First-principles data

## CuAl2 (space group P-3m1, #164)
PET-MAD-S 1.6 (machine-learned potential) results
cell volume per atom: 14.2 Å³/atom
expt.: CuAl2 (I4/mcm): volume = 14.96 Å³/atom (diffraction)

## InNiAg (space group I4mm, #107), (100) surface plane, 7.9 Å film
DFT-LDA results
surface energy: 1.66 J m⁻²

## B2CTe (space group R3m), sheet, 4 layers
optB86b-vdW results
N(E) within ~0.2 eV of E_F: 0.243 states/eV per atom

## ordered Zr0.5Ti0.5O2 (space group P2/c, #13), (001) surface plane, 5.1 Å film
DFT (PBEsol) results
average nearest-neighbor distance ⟨d_NN⟩: 1.939 angstrom
film thickness t from the outermost nuclear positions: 3.509 angstrom
shortest interatomic distance: 1.901 angstrom

## InTl5I6, 2D form
DFT (PBE) results
ΔE_f: -0.70 eV per atom

## MoP2 (space group Cmc21), (100) surface, 9.4 Å film
DFT-LDA results
electron work function: 4.69 eV

## theta-TaN (space group P-6m2), (11-20) surface, 7.3 Å film
DFT (PBEsol) results
surface energy: 3.46 J m⁻²

## HfSiO4 (space group Cmmm, #65), neutral Si-site vacancy, 24-atom cell
DFT (PBEsol) results
net spin magnetic moment per cell: 3.984 μB
largest local spin magnetic moment μ_spin: 0.801 μB

## B1 PbS, (001) surface plane, 12.0 Å film
DFT (PBE) results
ionisation energy: 4.51 eV
expt.: PbS (Fm-3m): ionisation energy = 5 eV (photoemission threshold)

## Na3YCl6 (space group R-3), (11-20) surface, 3.5 Å film
r2SCAN meta-GGA results
remark: doubtful: it includes the strain energy of another functional's geometry
surface energy: 0.25 J m⁻²

## ScYLa2Be4O10 (space group P1, #1)
revTPSS results
remark: doubtful
conduction-band effective mass: 2.14 m_e

## LiC (space group Immm, #71), P substituting for C, 1 in 16
DFT (PBEsol) results
substitution energy: 1.34 eV